Sn2Au3Co3 (R3m) | DFT (LDA) | lattice constant a: 4.095 Å | lattice constant c: 26.86 Å | density: 12.84 g/cm³ | mean distance to the nearest neighbour: 2.547 Å | shortest distance from Sn to its first shell of neighbours: 2.568 Å | longest distance from Sn to its first shell of neighbours: 3.023 Å
spinel Zr3N4 | DFT-PBEsol | formation energy: -1.66 eV per atom
Ge5SiN8 (F-43m), +4.5% uniaxial strain along [111] | PBE+D3(BJ) | computed smallest direct gap: 1.684 eV
Ga4Te2SeS (Cm) | DFT-PBEsol | formation energy: -0.31 eV per atom
HfZr3O8 (Amm2), -3% biaxial strain in the (001) plane | DFT-PBE | electron effective mass: 0.93 electron masses
B8N7P (Pm), +1.6% uniaxial strain along [010], other dimensions held | DFT-PBEsol | computed smallest direct gap: 0.494 eV
SnMg2GeO6 (R3) | HSE06@PBE | computed smallest direct gap: 5.269 eV
Mo4W3Al (P2) | DFT-PBEsol | volume: 15.4 Å³ per atom
LiNa2F3 (P-3m1) | PBEsol+D3(BJ) | volume: 10.5 Å³ per atom
BiSb3SeTe5 (Cm), -1.5% biaxial strain in the (100) plane | PBE+D3(BJ) | lattice constant a: 20.30 Å | lattice constant b: 4.192 Å | lattice constant c: 7.260 Å | density: 6.993 g/cm³ | mean distance to the nearest neighbour: 2.997 Å | shortest distance from Bi to its first shell of neighbours: 3.054 Å
HfSnO4 (Cmmm), +1.2% uniaxial strain along [001] | DFT-PBEsol | lowest optical phonon at the zone centre (negative if imaginary): 117.5 cm⁻¹
BeHgZn2Te4 (C2), +0.8% biaxial strain in the (001) plane | PBE+D3(BJ) | hole mass (harmonic mean over directions): 0.193 m_e | energy relative to the unstrained cell: 1.141 meV/atom | mean in-plane stress, positive in tension: 0.768 GPa
4H-Ge (P6_3/mmc), +2.25% biaxial strain in the (10-10) plane | MS2 | energy relative to the unstrained cell: 11.22 meV/atom | mean in-plane stress, positive in tension: 3.297 GPa
L21 Co2FeGe | DFT-PBE (remark: doubtful) | density of states within about 0.2 eV of the Fermi level: 0.715 states/eV per atom | spin polarisation near the Fermi level: -45.88 %
TaInCl8 (P2) | PBE+D3(BJ) (remark: doubtful) | hole mass (harmonic mean over directions): 3.605 m_e
Mn2Ti Laves phase, +2.4% biaxial strain in the (0001) plane, other dimensions held | DFT-PBE | computed band gap: 0.00 eV
NiF2 (R-3m), at 3 GPa | DFT (LDA) | computed band gap: 0.55 eV; vs measured: NiF2 (P42/mnm) at ambient pressure: band gap = 9.0 eV
Ni3Co3FeMn (R-3m), +1.6% biaxial strain in the (0001) plane, other dimensions held | DFT-PBEsol (remark: doubtful) | energy relative to the unstrained cell: 7.827 meV/atom
NbV2TiO8 (Pmmm) | DFT-r2SCAN | density of states within about 0.4 eV of the Fermi level: 0.360 states/eV per atom | spin polarisation near the Fermi level: 86.69 % | largest spin moment on one atom: 1.466 μB
Ni2InSb (Fm-3m), at 4 GPa | DFT-PBE | density of states within about 0.2 eV of the Fermi level: 0.498 states/eV per atom | mean Fermi velocity: 4.685 10⁵ m/s
Sr5Rh12Co2C10 (Fmmm) | DFT-PBE | lattice constant a: 5.467 Å | lattice constant b: 9.582 Å | lattice constant c: 29.12 Å
Pt3HfSi4 (Pm) | PET-OMAD-S (machine-learned potential) | bulk modulus: 165 GPa
Al2Ga3P3As2 (R3m) | SCAN (remark: doubtful: it includes the strain energy of another functional's geometry) | formation energy: -0.52 eV per atom
Si5C3Ge2 (I-4m2), +1.6% biaxial strain in the (001) plane, other dimensions held | DFT-PBEsol | mean distance to the nearest neighbour: 2.038 Å | shortest distance from Ge to its first shell of neighbours: 2.331 Å | longest distance from Ge to its first shell of neighbours: 2.338 Å
SnTi2Ba3O9 (Pmm2), +1.6% uniaxial strain along [100] | DFT-HSE06 | computed smallest direct gap: 3.792 eV
NiCoSi2 (P4/mmm), -1.2% biaxial strain in the (100) plane | DFT (LDA) | density of states within about 0.2 eV of the Fermi level: 0.497 states/eV per atom | energy relative to the unstrained cell: 1.057 meV/atom | mean in-plane stress, positive in tension: -1.214 GPa
TiHf3O8 (Immm), +0.75% biaxial strain in the (001) plane | DFT-PBEsol (remark: doubtful) | electron effective mass: 1.37 electron masses
YRbOSe (Pmm2) | DFT-r2SCAN | computed band gap: 1.20 eV
Sn7Si9 (R3m) | SevenNet-l3i5 (machine-learned potential) | bulk modulus: 54 GPa
Zr6CoAlSb (P-62c) | MACE-MPA-0 (machine-learned potential) (remark: doubtful: it relaxed to a cell whose proportions differ from the given one's by over 8%) | bulk modulus: 108 GPa
face-centered cubic Ni | DFT-r2SCAN | elastic constant C12: 173.8 GPa | elastic constant C44: 148.3 GPa | largest spin moment on one atom: 0.797 μB | Poisson's ratio (Hill average): 0.287 | longitudinal speed of sound in a polycrystal: 6.288 km/s | transverse speed of sound in a polycrystal: 3.439 km/s; vs measured: C12 = 147 GPa (single crystal, bulk value, ultrasonic), C44 = 122 GPa (fcc, single crystal), ordered moment = 0.62 μB (for Ni, neutron scattering), Poisson's ratio = 0.312 (293 K, unmagnetised, soft), longitudinal speed of sound = 6.04 km/s (polycrystal, 295 K), transverse speed of sound = 2929 m/s (293 K, unmagnetized, soft)
NiNbMo2 (Fm-3m), on the lattice of TiNbMo2 | DFT-PBEsol | density of states at the Fermi level: 1.780 states/eV per atom